* MoWSe4 in #187: GFN1-xTB (tight binding) (remark: doubtful: it relaxed to a cell whose proportions differ from the given one's by over 8%) calculated band gap 1.1 eV [experimental value: Mo0.5W0.5Se2 (monolayer, P63/mmc): optical gap 1.57 eV (monolayer, 300 K, photoluminescence)]
* SnSi7 in #38, under biaxial strain of +1% in the (001) plane: r2SCAN calculated band gap 0.4 eV
* LaLuSc2O6 in P4/mmm: PBEsol calculated band gap 2.7 eV
* ScB5N6 in P3m1: GW (G0W0@PBE) calculated band gap 2.4 eV